DFT results

Within LDA, RhNiSi4 (R-3m) is found to have a volume per atom of 13.7 A^3/atom.
CsRbPtH2 (R3m) was studied in LDA, where its volume per atom equals 27.2 A^3/atom.
Within PBEsol, LiYS2 (P4/mmm) is found to have a volume per atom of 19.6 A^3/atom.
Mg2AgSb (Fm-3m) was studied in LDA, where its volume per atom equals 20.2 A^3/atom.
Within LDA, Bi2O2Se (I4/mmm) (P = 10 GPa) is found to have a volume per atom of 16.2 A^3/atom. As measured, Bi2O2Se (I4/mmm) at ambient pressure has a volume of 18.49 Å³/atom (diffraction).
Within HSE06, BeCdHgS3 (Cm) is found to have a volume per atom of 21.7 A^3/atom.
ZrTi2VN4 (R3m) was studied in PET-OMAD-S (machine-learned potential), where its volume per atom equals 9.7 A^3/atom.
Within HSE06, Zn3Ag (P-6m2) is found to have a volume per atom of 15.6 A^3/atom.
AuCd (Pnma) was studied in MACE-MPA-0 (machine-learned potential), where its volume per atom equals 19.4 A^3/atom. In the lab, AuCd (Pm-3m) shows a volume of 18.30 Å³/atom (diffraction).
Within r2SCAN, ZrRuFeSn (F-43m) (+0.8% strain applied along the [110] axis) is found to have a volume per atom of 15.9 A^3/atom.
Within r2SCAN+D3(BJ), Ca6MgCd3In2 (I4mm) is found to have a volume per atom of 27.7 A^3/atom.
Within r2SCAN+SOC, Ag4SrSb2 (R-3m) is found to have a volume per atom of 23.5 A^3/atom. In experiments on it, the volume is 23.19 Å³/atom (295 K, diffraction).
Within HSE06+D3(BJ), In2Ga2STe3 (Pm) is found to have a volume per atom of 29.1 A^3/atom.
Within PET-MAD-S 1.6+D3(BJ) (machine-learned potential), RbAgCdTe2 (I-4m2) is found to have a volume per atom of 31.3 A^3/atom.
NbMoRuC (P-6m2) was studied in PBEsol, where its volume per atom equals 13.1 A^3/atom.
CuIn2AsSe2 (I-4m2) (ε_biax = -3% in the (001) plane) was studied in HSE06, where its volume per atom equals 25.4 A^3/atom.